Computed values

Compound  Symmetry  Case  Functional  Remark  Result  expt.
ordered Ga₁.₅Al₀.₅O₃  R32, no. 155  R32 site ordering, fraction of unlike pairs = 50%  PBE  -  theoretical density 5.647 g/cm^3; average nearest-neighbor distance ⟨dNN⟩ 1.934 Å; unit-cell edge length a 5.003 Å; unit cell dimension c 27.03 Å  -
RuV4TaO12  Cmmm  -  PBE  -  theoretical density 5.989 g/cm^3; average nearest-neighbor distance ⟨dNN⟩ 1.918 Å; unit-cell edge length a 6.585 Å; lattice parameter b 6.594 Å; unit cell dimension c 8.656 Å; mean bond length between the Ru site and its 6 nearest neighbours 2.021 Å  -
W2ReO9  Cmmm  -  PBEsol  -  theoretical density 6.460 g/cm^3; average nearest-neighbor distance ⟨dNN⟩ 1.892 Å; unit-cell edge length a 7.412 Å; lattice parameter b 12.76 Å; unit cell dimension c 3.794 Å; mean bond length between the Re site and its 6 nearest neighbours 1.886 Å  -
Sc3TiN4  Pm-3m  +1.5% biaxial strain in the (110) plane  PBE  -  theoretical density 4.418 g/cm^3; average nearest-neighbor distance ⟨dNN⟩ 2.231 Å; minimum first-shell coordination distance d_min of Sc 2.231 Å; longest center-to-vertex distance in the Sc coordination polyhedron 2.255 Å; lattice strain perpendicular to the (110) planes -0.672 %  -
Hf₂Ni  I4/mcm, no. 140  -  r2SCAN  -  theoretical density 13.05 g/cm^3; average nearest-neighbor distance ⟨dNN⟩ 2.679 Å; unit-cell edge length a 6.358 Å; unit cell dimension c 5.233 Å; mean bond length between the Hf site and its 15 nearest neighbours 3.115 Å  a = 6.405, c = 5.252 Å
CdI2-type SiS₂  P3̄m1, no. 164  -  PBE+D3(BJ)  -  theoretical density 2.876 g/cm^3; average nearest-neighbor distance ⟨dNN⟩ 2.304 Å; unit-cell edge length a 3.268 Å; unit cell dimension c 5.756 Å; minimum distance from Si to any other atom 2.304 Å  SiS2 (orthorhombic, Ibam): density 2.02 g/cm³
HfMoCN  P3m1  -  PBEsol  -  theoretical density 11.40 g/cm^3; average nearest-neighbor distance ⟨dNN⟩ 2.198 Å; unit-cell edge length a 2.970 Å; unit cell dimension c 5.728 Å; mean bond length between the Mo site and its 6 nearest neighbours 2.171 Å  -
InSbS3  R3m  -  PBE+D3(BJ)  -  theoretical density 4.835 g/cm^3; average nearest-neighbor distance ⟨dNN⟩ 2.635 Å; unit-cell edge length a 3.856 Å; unit cell dimension c 26.62 Å; average distance from the S site to the atoms in its nearest-neighbour shell 2.715 Å  -
TiPtSi  F4̄3m, no. 216  +1% axial strain in the [001] direction  PBE  -  theoretical density 8.759 g/cm^3; average nearest-neighbor distance ⟨dNN⟩ 2.556 Å; minimum first-shell coordination distance d_min of Pt 2.556 Å; longest center-to-vertex distance in the Pt coordination polyhedron 2.556 Å; mean lateral strain ε_lat -0.372 %  -
Sc₂InGaS₆  P3̄m1, no. 164  -  PBE  -  theoretical density 3.389 g/cm^3; average nearest-neighbor distance ⟨dNN⟩ 2.541 Å; unit-cell edge length a 4.121 Å; unit cell dimension c 15.55 Å; average distance from the S site to the atoms in its nearest-neighbour shell 2.596 Å  -
MgCuO2  Pmn21  -  PBEsol  -  theoretical density 4.320 g/cm^3; average nearest-neighbor distance ⟨dNN⟩ 1.942 Å; unit-cell edge length a 3.302 Å; lattice parameter b 5.370 Å; unit cell dimension c 5.196 Å; mean bond length between the Cu site and its 4 nearest neighbours 1.948 Å  -
ZrVMo₂  P2/m, no. 10  -  PBEsol  -  theoretical density 8.689 g/cm^3; average nearest-neighbor distance ⟨dNN⟩ 2.661 Å; unit-cell edge length a 2.829 Å; lattice parameter b 4.316 Å; unit cell dimension c 5.289 Å; lattice parameter β (conventional cell) 98.66 °  -
TaWTe₄  P6̄m2, no. 187  -  rev-vdW-DF2  doubtful  theoretical density 9.144 g/cm^3  -
YZn₅  P6/mmm, no. 191  -  PBEsol  -  theoretical density 7.144 g/cm^3; average nearest-neighbor distance ⟨dNN⟩ 2.624 Å; unit-cell edge length a 5.209 Å; unit cell dimension c 4.113 Å; average distance from the Zn site to the atoms in its nearest-neighbour shell 2.567 Å  a = 5.185, c = 4.382 Å (diffraction)
LiBr  I4/mmm  -  rev-vdW-DF2  -  theoretical density 2.958 g/cm^3; average nearest-neighbor distance ⟨dNN⟩ 2.617 Å; unit-cell edge length a 3.746 Å; unit cell dimension c 13.90 Å; mean bond length between the Br site and its 5 nearest neighbours 2.662 Å  LiBr (Fm-3m): density 3.47 g/cm³ (given as specific gravity)
PdCoO₂ delafossite  -  -  PBE  -  theoretical density 7.777 g/cm^3; average nearest-neighbor distance ⟨dNN⟩ 1.936 Å; unit-cell edge length a 2.861 Å; unit cell dimension c 17.83 Å; mean bond length between the Pd site and its 2 nearest neighbours 2.010 Å  a = 2.83, c = 17.73 Å (3R delafossite, 300 K)
InP  R3̄m, no. 166  -  PBE  -  theoretical density 4.545 g/cm^3; average nearest-neighbor distance ⟨dNN⟩ 2.413 Å; unit-cell edge length a 4.197 Å; unit cell dimension c 20.95 Å; mean bond length between the In site and its 4 nearest neighbours 2.665 Å  InP (cubic, F-43m): density 4.81 g/cm³ (300 K)
IrPt₅GeSi₅  Pm, no. 6  -  PBE  -  theoretical density 12.81 g/cm^3; average nearest-neighbor distance ⟨dNN⟩ 2.452 Å; unit-cell edge length a 6.098 Å; lattice parameter b 3.435 Å; unit cell dimension c 8.548 Å; lattice parameter β (conventional cell) 91.61 °  -
ordered Hf₀.₄Zr₀.₆S₂  I4/mmm, no. 139  -  PBEsol  -  theoretical density 5.378 g/cm^3; average nearest-neighbor distance ⟨dNN⟩ 2.667 Å; unit-cell edge length a 4.363 Å; unit cell dimension c 30.86 Å; mean bond length between the S site and its 4 nearest neighbours 2.672 Å  -
InGaAsSb  Pmm2, no. 25  -  PBE  -  theoretical density 5.303 g/cm^3; average nearest-neighbor distance ⟨dNN⟩ 2.627 Å; unit-cell edge length a 4.360 Å; lattice parameter b 4.392 Å; unit cell dimension c 6.234 Å; mean bond length between the Ga site and its 4 nearest neighbours 2.624 Å  -
ordered TiS₁.₂₅Se₀.₇₅  P3m1, no. 156  P3m1 site ordering, fraction of unlike pairs = 10%  PBE+D3(BJ)  -  theoretical density 4.207 g/cm^3; average nearest-neighbor distance ⟨dNN⟩ 2.470 Å; unit-cell edge length a 3.361 Å; unit cell dimension c 23.75 Å  -
InSb  P4/mmm, no. 123  -  PBEsol  -  theoretical density 7.407 g/cm^3; average nearest-neighbor distance ⟨dNN⟩ 3.274 Å; unit-cell edge length a 3.274 Å; unit cell dimension c 4.947 Å; mean bond length between the In site and its 14 nearest neighbours 3.533 Å  InSb (zinc blende, F-43m): density 5.789 g/cm³
Zr₂HfSiO₈  Cmmm, no. 65  -  PBE  -  theoretical density 6.133 g/cm^3; average nearest-neighbor distance ⟨dNN⟩ 1.939 Å; unit-cell edge length a 6.688 Å; lattice parameter b 6.689 Å; unit cell dimension c 6.259 Å; mean bond length between the Hf site and its 6 nearest neighbours 2.109 Å  -
Co  Im-3m  -  LDA  -  theoretical density 9.594 g/cm^3; average nearest-neighbor distance ⟨dNN⟩ 2.366 Å; unit-cell edge length a 2.732 Å; mean bond length between the Co site and its 8 nearest neighbours 2.366 Å  a = 2.827 Å (bcc); Co (hcp, P63/mmc): density 8.8 g/cm³ (298 K)
BiSbTe3  C2/m  -  PBE+D3(BJ)  -  theoretical density 7.465 g/cm^3; average nearest-neighbor distance ⟨dNN⟩ 2.934 Å; unit-cell edge length a 15.32 Å; lattice parameter b 4.273 Å; unit cell dimension c 9.725 Å; lattice parameter β (conventional cell) 94.24 °  -
MgCNi3  Pm-3m  -1.6% biaxial strain in the (001) plane  PBEsol  -  theoretical density 6.706 g/cm^3; average nearest-neighbor distance ⟨dNN⟩ 2.021 Å; minimum first-shell coordination distance d_min of Ni 1.857 Å; longest center-to-vertex distance in the Ni coordination polyhedron 1.907 Å; lattice strain perpendicular to the (001) planes 1.066 %  -
Co₆GeSi₂  P6̄2m, no. 189  -  PBE  -  theoretical density 7.643 g/cm^3; average nearest-neighbor distance ⟨dNN⟩ 2.295 Å; unit-cell edge length a 5.858 Å; unit cell dimension c 3.527 Å; average distance from the Co site to the atoms in its nearest-neighbour shell 2.575 Å  -
NiSi  P63/mmc  -  PBEsol  -  theoretical density 5.789 g/cm^3; average nearest-neighbor distance ⟨dNN⟩ 2.333 Å; unit-cell edge length a 3.480 Å; unit cell dimension c 4.747 Å; minimum distance from Ni to any other atom 2.333 Å  NiSi (orthorhombic, Pnma): density 5.97 g/cm³ (calculated from X-ray lattice constants)
Ba₂PbSnO₆  Fm3̄m, no. 225  -  PBEsol  -  theoretical density 7.786 g/cm^3; average nearest-neighbor distance ⟨dNN⟩ 2.248 Å; unit-cell edge length a 8.407 Å; mean bond length between the Sn site and its 6 nearest neighbours 2.055 Å  -
Ir₃PdGeSi₃  Pm, no. 6  -  LDA  -  theoretical density 12.10 g/cm^3; average nearest-neighbor distance ⟨dNN⟩ 2.411 Å; unit-cell edge length a 5.476 Å; lattice parameter b 3.418 Å; unit cell dimension c 6.159 Å; lattice parameter β (conventional cell) 90.35 °  -
C15 ZrFe₂  -  -1.5% axial strain in the [110] direction  PBEsol  -  theoretical density 8.131 g/cm^3; average nearest-neighbor distance ⟨dNN⟩ 2.571 Å; minimum first-shell coordination distance d_min of Zr 2.845 Å; longest center-to-vertex distance in the Zr coordination polyhedron 3.009 Å; mean lateral strain ε_lat 0.454 %  unstrained ZrFe2 (Fd-3m): density 7.7 g/cm³
Sr2CoWS6  Fm-3m  -  PBE  -  theoretical density 4.870 g/cm^3; average nearest-neighbor distance ⟨dNN⟩ 2.530 Å; unit-cell edge length a 9.407 Å; mean bond length between the Co site and its 6 nearest neighbours 2.324 Å  -